First-principles data

[PBEsol] InSrCsI6 (P312, No. 149): calculated energy band gap = 1.91 eV
[HSEsol] Sn2Sr (I41/amd, No. 141): calculated energy band gap = 0.00 eV
[HSE06] LaSF (P63/mmc, No. 194): calculated energy band gap = 2.93 eV [expt.: LaSF (P4/nmm): band gap = 2.71 eV (powder, diffuse reflectance)]
[HSE12s] Cu3MoTi4 (P4/mmm, No. 123), fixed Ti4MoRu3 cell: calculated energy band gap = 0.00 eV
[PBEsol+DMFT] Ni3CoLu2 (R-3m, No. 166): calculated energy band gap = 0.00 eV
[HSE06] CdAg2GeTe4 (I-4, No. 82): calculated energy band gap = 0.84 eV
[PBEsol] Sc2Ge (P4/nmm), on the lattice of Ti2Ge: calculated energy band gap = 0.00 eV
[MS-B86bl] Zr2RuVN4 (P3m1), on the lattice of Zr2NbVN4: calculated energy band gap = 0.00 eV
[r2SCAN+rVV10] Pb3Se4 (C2/m): calculated energy band gap = 0.00 eV
[HSE06] chalcopyrite GaCuTe2, uniaxial strain ε = -3% along [110]: calculated energy band gap = 1.25 eV [expt.: unstrained GaCuTe2 (chalcopyrite, I-42d): band gap = 1.24 eV (direct)]
[PBEsol] Sn2Li2KCsS4 (Cm, No. 8): calculated energy band gap = 1.21 eV
[HSE06] SrSnO3 (Imma), +2.25% shear strain between [001] and [100]: calculated energy band gap = 3.48 eV [expt.: unstrained SrSnO3 (Pnma): band gap = 4.1 eV]
[HSE06] Au2SbAsS4 (P1, No. 1): calculated energy band gap = 1.78 eV
[HSE06] Ca3HgZn2Te6 (P3m1): calculated energy band gap = 1.34 eV
[PBEsol] BiCaO2Cl (P21/m, No. 11): calculated energy band gap = 3.52 eV
[TPSSh] InGeCrF6 (P3, No. 143), uniaxial strain ε = +0.75% along [11-20]: calculated energy band gap = 2.94 eV
[optB88-vdW] Ga3RuCaLi (R3m, No. 160): calculated energy band gap = 0.00 eV
[AM05] Lu2O2Se (P-3m1, No. 164): calculated energy band gap = 2.07 eV
[DD-RSH-CAM] double perovskite TaAlSr2O6: calculated energy band gap = 6.40 eV
[r2SCAN+rVV10] Cr3V2 (I4/mmm, No. 139): calculated energy band gap = 0.00 eV
[PBEsol] NbTaCN (Pmma, No. 51): calculated energy band gap = 0.00 eV
[HSE06] antiperovskite Mg3NAs: calculated energy band gap = 2.33 eV
[HSE12] NiRuY2 (P4/mmm, No. 123): calculated energy band gap = 0.00 eV
[HISS] ilmenite SnZnO3, uniaxial strain ε = +2.4% along [0001]: calculated energy band gap = 4.65 eV [expt.: unstrained SnZnO3 (R-3): optical gap = 3.7 eV (at an unstated temperature, by optical absorption)]